r²SCAN run on molybdenum, pressurized to 3 GPa finished: volume per atom = 15.5 Å3/atom; vs experimental value: Mo (Im-3m) at ambient pressure: volume = 15.57 Å³/atom (diffraction)